- TaVN<sub>2</sub> (Pmm2), -1% uniaxial strain along [100]: GGA-PBEsol calculated energy gap 0.00 eV
- LaRhGe<sub>3</sub> (I4mm), -2.4% biaxial strain in the (110) plane: GGA-PBEsol calculated energy gap 0.00 eV; vs measured: unstrained LaRhGe3 (I4mm): band gap 0 eV (a metal, no gap)
- ZrHfSe2Te2, sheet: r²SCAN calculated energy gap 0.00 eV
- ferroelectric LiNbO<sub>3</sub> (R3c), +2.4% biaxial strain in the (10-10) plane: WC calculated energy gap 3.34 eV; vs measured: unstrained LiNbO3 (trigonal, R3c): band gap 4.2 eV (single crystal)
- Ge4OS3 (Pm): GW (G0W0 from PBE) calculated energy gap 1.26 eV
- ZrSiC<sub>2</sub> (P3m1), -2% biaxial strain in the (0001) plane: LDA calculated energy gap 0.49 eV
- AgMn<sub>4</sub>O<sub>8</sub> (R-3m): GGA-PBEsol calculated energy gap 0.00 eV
- Mg<sub>2</sub>Cd<sub>3</sub>Te<sub>5</sub> (Imm2), on the lattice of Mg2Zn3Te5: PW91 calculated energy gap 1.79 eV; vs measured: Cd0.6Mg0.4Te (alloy, F-43m): band gap 2.35 eV (film, 5 K)
- Hf<sub>3</sub>ZrO<sub>8</sub> (C2/c): B3LYP calculated energy gap 6.37 eV
- NaCsClI (P4/mmm): HSE calculated energy gap 4.47 eV
- Zn<sub>2</sub>SeTe (R3m), -2% biaxial strain in the (0001) plane: HSE06@PBE calculated energy gap 1.25 eV; vs measured: unstrained ZnSe0.5Te0.5 (alloy, F-43m): band gap 2.3 eV
- Sr<sub>2</sub>TiSnO<sub>6</sub> (Fm-3m): TPSS calculated energy gap 3.13 eV
- Na<sub>2</sub>PtH<sub>6</sub> (Fm-3m): HSE06@PBE calculated energy gap 4.42 eV
- Sn<sub>3</sub>HfO<sub>8</sub> (Cmmm): GGA-PBE calculated energy gap 1.62 eV
- SnSi<sub>3</sub> (R3m), on the lattice of GeSi3: r²SCAN (remark: doubtful: so small a gap may close between the k-points) calculated energy gap 0.06 eV
- Mg<sub>5</sub>Zn<sub>3</sub>S<sub>8</sub> (R3m), at 10 GPa: GGA-PBE calculated energy gap 0.71 eV